First-principles data

A Sr dopant on a Rb site in Rb2RhF6 (P-3m1, #164) (1 in 6) was studied in r2SCAN meta-GGA, where its unit-cell parameter a equals 5.829 Å, its lattice parameter c equals 4.702 Å, its average distance from the impurity site to the 12 nearest atoms equals 2.797 Å and its volume change per atom equals -4.443 %.
Li5AlS4 (P2_1/m, #11) was studied in rev-vdW-DF2, where its calculated largest energy gap near the Fermi level equals 3.774 eV and its calculated occupied-unoccupied gap equals 3.774 eV.
Within r²SCAN+SOC, a neutral Au vacancy (site 2 of 2) in TaAu4 (C2/m, #12) (30-atom cell) is found to have a near-Fermi-level density of states (DOS, window half-width ≈ 0.4 eV) of 0.599 states/eV per atom.
Within PBEsol+SOC, AlB2-type MnB2 is found to have a near-Fermi-level density of states (DOS, window half-width ≈ 0.4 eV) of 0.265 states/eV per atom, a highest spin magnetic moment among all atomic sites of 2.389 μB and a max. abs. orbital moment on a single atom of 0.007 μB. In the lab, MnB2 (P6/mmm) shows an ordered moment of 2.6 μB (powder, for Mn, neutron diffraction).
Within GGA-PBEsol, a neutral Te vacancy in La8Bi4SbTe3 (R-3m, #166) (32-atom cell, from the pure elements) is found to have a defect formation energy of 4.24 eV.
Co5NiB2 (C2, #5) was studied in PET-OMat-S (machine-learned potential) (remark: doubtful: the cell's symmetry or starting geometry may have kept it from a lower structure), where its enthalpy of mixing ΔH_mix from the I-42m end members Ni3B and Co3B equals 15.06 meV/atom.
HfWTi2C4 (R-3m) was studied in r2SCAN meta-GGA, where its unit-cell parameter a equals 3.120 Å and its lattice parameter c equals 30.58 Å.
A Br dopant on a Se site (site 1 of 3) in Sc4SSe5 (C2/m, #12) (1 in 15) was studied in BEEF-vdW, where its near-Fermi-level density of states (DOS, window half-width ≈ 0.4 eV) equals 0.093 states/eV per atom.
Within BEEF-vdW, Ru2CoNiGe4 (Cm) (remark: doubtful: it includes the strain energy of another functional's geometry) is found to have a heat of formation of -0.15 eV atom⁻¹.
Within r²SCANh, N substituting for O (3-fold site) in Zn2HfO4 (C2/m) (1 in 20) is found to have a calculated largest energy gap near the Fermi level of 2.597 eV, a calculated occupied-unoccupied gap of 2.597 eV, a total magnetic moment per cell of 1 μB and a highest spin magnetic moment among all atomic sites of 0.656 μB.
A Bi dopant on a S site (site 2 of 2) in 4H-SnS2 (1 in 16) was studied in PBEsol+D3(BJ) (remark: doubtful: it includes the strain energy of another functional's geometry), where its ΔE_sub equals 2.05 eV.
A neutral Sr vacancy in SrCo3B2 (P6/mmm, #191) (36-atom cell) was studied in SG4, where its near-Fermi-level density of states (DOS, window half-width ≈ 0.4 eV) equals 0.650 states/eV per atom.
Neutral Cu at an interstitial site in Ba3In2O5Se (P4/mmm, #123) (33-atom cell) was studied in GGA-PBEsol, where its maximum atomic displacement in the host lattice equals 0.638 Å.
Within r2SCAN meta-GGA, the Au (0001) surface (R-3m, #166) (14.3 Å film) is found to have an average nearest-neighbor distance ⟨dNN⟩ of 2.890 Å, a slab thickness d between the centres of the outermost atoms of 12.10 Å and a shortest nearest-neighbor distance of 2.890 Å.
Within SCAN, a neutral Hf-on-Zr antisite in HfZrO4 (I41md) (48-atom cell) is found to have a calculated largest energy gap near the Fermi level of 4.835 eV and a calculated occupied-unoccupied gap of 4.835 eV.
A neutral In vacancy (site 3 of 6) in a sheet of In6Ga2TeSe7 (32-atom cell) was studied in r²SCAN+D3(BJ) (remark: doubtful), where its total magnetic moment per cell equals 0.334 μB and its highest spin magnetic moment among all atomic sites equals 0.068 μB.
A Ga dopant on a Sn site (site 2 of 3) in VSn3S6Se2 (P2/m, #10) (1 in 6) was studied in r2SCAN meta-GGA, where its near-Fermi-level density of states (DOS, window half-width ≈ 0.4 eV) equals 0.311 states/eV per atom, its spin polarization ratio near the Fermi energy equals 50.49 %, its total magnetic moment per cell equals 1.259 μB and its highest spin magnetic moment among all atomic sites equals 1.040 μB.
Within WC, PdAuIn2 (Fm-3m, #225) is found to have a near-Fermi-level density of states (DOS, window half-width ≈ 0.2 eV) of 0.258 states/eV per atom and an average electron speed at the Fermi level of 10.86 10⁵ m/s.
A Hf dopant on a Zr site (site 3 of 3) in ZrNbCN (P3m1, #156) (16.7% Hf) was studied in rev-vdW-DF2, where its near-Fermi-level density of states (DOS, window half-width ≈ 0.4 eV) equals 0.284 states/eV per atom.
CaMg4Au2 (P4_2/mnm, #136) was studied in GGA-PBEsol, where its lowest ω_opt(Γ) (< 0 if imaginary) equals 35.04 1/cm.
the Pt8Sn (100) surface (I4/mmm, #139) (8.4 Å film) was studied in r2SCAN meta-GGA, where its electron work function equals 5.23 eV.
Zn substituting for Tl in Tl2Fe3S4 (Ibam) (12.5% Zn) was studied in r2SCAN meta-GGA, where its near-Fermi-level density of states (DOS, window half-width ≈ 0.4 eV) equals 0.705 states/eV per atom.
Y2ScZr3N6 (C2/m, #12) was studied in HSE06 hybrid DFT, where its near-Fermi-level density of states (DOS, window half-width ≈ 0.4 eV) equals 0.192 states/eV per atom.
the SrNi2Ga2 (010) surface (Fddd, #70) (7.8 Å film) was studied in HSE06 hybrid DFT, where its electron work function equals 3.46 eV.